crystal	symmetry	case	experimental value	method	remark	result
cubic VZn<sub>4</sub>N<sub>4</sub>	P-43m, No. 215	-	-	GGA-PBEsol	-	net magnetic moment 0.11 μB/atom
cubic Sn<sub>3</sub>N<sub>4</sub>	I-43d, No. 220	-	-	GGA-PBEsol	-	volume 14.6 Å³/atom
tetragonal AlMn<sub>3</sub>	I4/mmm, No. 139	-	-	GGA-PBE	-	density of states within about 0.2 eV of the Fermi level 0.925 states/eV per atom; mean Fermi velocity 2.605 10⁵ m/s; spin polarisation near the Fermi level -52.05 %; largest spin moment on one atom 2.723 μB
monoclinic Ni<sub>2</sub>PtIrSi<sub>4</sub>	Pm, No. 6	-	-	r²SCAN	-	volume 13.4 Å³/atom
wurtzite GaN	P6<sub>3</sub>mc, No. 186	+2% equibiaxial strain in (0001), other strain components zero	unstrained GaN (P63mc): highest zone-centre phonon = 692 cm⁻¹ (300 K, inelastic x-ray scattering)	GFN1-xTB (tight binding)	without LO-TO splitting	highest zone-center phonon frequency 444 cm-1
cubic KCsS	F-43m, No. 216	-	-	LDA+SOC	-	mean electron effective mass 0.34 m_e
orthorhombic MnAgO<sub>2</sub>	Cmcm, No. 63	biaxial ε<sub>∥</sub> = +2%, (001) plane	-	GGA-PBEsol	-	largest spin moment on one atom 3.640 μB; energy relative to the unstrained cell 5.183 meV/atom; mean in-plane stress, positive in tension 3.730 GPa
orthorhombic RuSe<sub>2</sub>	Pnnm, No. 58	-	RuSe2 (Pa-3): volume = 17.42 Å³/atom (diffraction)	PET-MAD-S 1.6 (machine-learned potential)	-	volume 18.4 Å³/atom
triclinic W<sub>2</sub>CuLi<sub>2</sub>O<sub>8</sub>	P-1, No. 2	-3% [100] uniaxial strain	-	PET-OMat-S (machine-learned potential)	-	energy relative to the unstrained cell 4.429 meV/atom; uniaxial stress, positive in tension -4.151 GPa
MgGeO3	R-3	on the lattice of MgSnO3	unstrained MgGeO3 (Pbca): optical gap = 5.68 eV (polycrystal, 295 K, diffuse reflectance)	HSE06@PBE	-	calculated band gap 3.65 eV
tetragonal Al<sub>2</sub>RuCo	P4/mmm, No. 123	-	-	GGA-PBEsol	-	density 7.227 g/cm³; mean distance to the nearest neighbour 2.505 Å; lattice constant a 2.913 Å; lattice constant c 5.794 Å; mean distance from the Ru site to its 14 nearest neighbours 2.700 Å
SrAl2TiO6	R32	-	-	GGA-PBEsol	-	hole mass (harmonic mean over directions) 1.352 m_e
orthorhombic AgPt<sub>3</sub>	Cmmm, No. 65	-	AgPt3 (Pm-3m): volume = 14.83 Å³/atom (diffraction)	EAM (force field)	-	volume 15.0 Å³/atom
rocksalt TiC	-	-	volume = 10.13 Å³/atom (diffraction)	WC	-	volume 10.0 Å³/atom
hexagonal NiMnP	P-62m, No. 189	-	-	GGA-PBE	-	lattice constant a 5.861 Å; lattice constant c 3.459 Å; density 7.000 g/cm³; mean distance to the nearest neighbour 2.260 Å
monoclinic Sn<sub>2</sub>GeSi<sub>5</sub>	Pm, No. 6	-	-	GGA-PBE	-	calculated smallest direct gap 0.409 eV
rhombohedral AgCo<sub>3</sub>Ti<sub>2</sub>	R-3m, No. 166	-	-	optB88-vdW	doubtful: it includes the strain energy of another functional's geometry	formation energy 0.00 eV/atom
tetragonal Al<sub>3</sub>Sb<sub>2</sub>Bi	I-4m2, No. 119	-	-	optB88-vdW	-	lowest optical phonon at the zone centre (negative if imaginary) 47.95 cm⁻¹
rhombohedral Nb<sub>2</sub>TaZr<sub>2</sub>N<sub>5</sub>	R3m, No. 160	biaxial ε<sub>∥</sub> = -1.5%, (0001) plane	-	GGA-PBE	-	density of states within about 0.2 eV of the Fermi level 0.414 states/eV per atom
tetragonal Li<sub>3</sub>PS<sub>2</sub>Se<sub>2</sub>	P-42m, No. 111	ordered Cmm2 structure with 57% unlike-atom pairs	-	LDA	doubtful: the cells may differ in a second way, such as a distortion that only some of them made, so their differences needn't come from the stated change	formation energy -0.88 eV/atom
Ba2ZrHfO6	Fm-3m	-	-	LAK	doubtful: it includes the strain energy of another functional's geometry	formation energy -3.71 eV/atom
O3-Na<sub>3</sub>SbNi<sub>2</sub>O<sub>6</sub>	-	-	-	PBE+U	-	lattice constant a 5.368 Å; lattice constant b 9.293 Å; lattice constant c 5.691 Å; β of the conventional cell 108.3 °
cubic Ti<sub>2</sub>CuS<sub>4</sub>	-	biaxial ε<sub>∥</sub> = +1%, (001) plane	unstrained Ti2CuS4 (Fd-3m): volume = 17.89 Å³/atom (293 K, diffraction)	GFN1-xTB (tight binding)	-	volume 18.0 Å³/atom
orthorhombic Bi<sub>2</sub>Pt<sub>2</sub>YK	Pmm2, No. 25	-	-	revPBE	-	density of states within about 0.2 eV of the Fermi level 0.300 states/eV per atom